Q: What does r2SCAN+rVV10 give for Ni2·H2O (space group Pma2) (remark: the magnetic order is undecided)?
A: The maximum atomic magnetic moment μ_max is 0.94 μB, the net magnetization is 0.41 T and the absolute value of the spin polarization at EF is 72 %.

Task: estimate the DFT-r2SCAN result for MgScN (space group P3m1) (remark: the magnetic order is undecided).
Answer: maximum atomic magnetic moment μ_max 0.05 μB, net magnetization 0.00 T and absolute value of the spin polarization at EF 2 %

Q: What does r2SCAN+U give for Cr4O7 (space group P-1)?
A: The maximum atomic magnetic moment μ_max is 2.22 μB, the net magnetization is 1.09 T, the absolute value of the spin polarization at EF is 100 % and the FM stabilisation energy against the most favourable competing order is 35 meV per magnetic atom.

Task: estimate the DFT-r2SCAN result for Ni3Pd13Te2 (space group P4/mmm).
Answer: maximum atomic magnetic moment μ_max 1.38 μB, net magnetization 0.07 T and absolute value of the spin polarization at EF 9 %

Q: What does r2SCAN+U give for Al2VO4 (space group Imma)?
A: The maximum atomic magnetic moment μ_max is 2.13 μB, the net magnetization is 0.00 T and the FM stabilisation energy against the most favourable competing order is -229 meV per magnetic atom.

Q: What does r2SCAN+U give for Mg5Mn3O8 (space group R-3m)?
A: The maximum atomic magnetic moment μ_max is 4.23 μB, the net magnetization is 0.00 T and the FM stabilisation energy against the most favourable competing order is -32 meV per magnetic atom.

Task: estimate the r2SCAN+rVV10 result for Mn2GeTaSe6 (space group P3m1) (remark: the magnetic order is undecided).
Answer: maximum atomic magnetic moment μ_max 4.19 μB, net magnetization 0.02 T, absolute value of the spin polarization at EF 11 % and FM stabilisation energy against the most favourable competing order -146 meV per magnetic atom

Experimentally, Mn2P (hexagonal, P-62m) has an ordered moment of 0.02 μB (for Mn, 4.2 K, Mn I site).
Q: What does DFT-r2SCAN give for dimanganese phosphide (space group Fm-3m)?
A: The maximum atomic magnetic moment μ_max is 3.24 μB, the net magnetization is 0.00 T, the absolute value of the spin polarization at EF is 0.00 % and the FM stabilisation energy against the most favourable competing order is -109 meV per magnetic atom.

Q: What does DFT-r2SCAN give for MnPtCu (space group Pmmm)?
A: The maximum atomic magnetic moment μ_max is 4.02 μB, the net magnetization is 0.00 T, the absolute value of the spin polarization at EF is 3 % and the FM stabilisation energy against the most favourable competing order is -191.7 meV per magnetic atom.

Q: What does DFT-r2SCAN give for Ti4Mn4Al (space group Pmma)?
A: The maximum atomic magnetic moment μ_max is 2.91 μB, the net magnetization is 0.42 T and the absolute value of the spin polarization at EF is 44 %.

When LiMnAs (tetragonal, antiferromagnetic, P4/nmm) is measured, the ordered moment is 3.72 μB (for Mn, 1.6 K, neutron powder diffraction).
Task: estimate the r2SCAN+rVV10 result for LiMnAs (space group F-43m).
Answer: maximum atomic magnetic moment μ_max 4.14 μB, net magnetization 0.00 T and FM stabilisation energy against the most favourable competing order -190 meV per magnetic atom

Q: What does r2SCAN+rVV10 give for NbCo2CdP3 (space group Pm) (remark: the magnetic order is undecided)?
A: The maximum atomic magnetic moment μ_max is 0.35 μB, the net magnetization is 0.03 T and the absolute value of the spin polarization at EF is 21 %.